Simulation summary

Formula	Space group	Case	experiment	Method	V/N [Å^3/atom]
ZnMoO4	P2/c	-4.5% biaxial strain in the (100) plane	unstrained ZnMoO4 (P-1): volume = 14.27 Å³/atom (diffraction)	DFT-r2SCAN	10
Zn2STe	P-4m2	-1.6% uniaxial strain along [001]	-	DFT-r2SCAN	24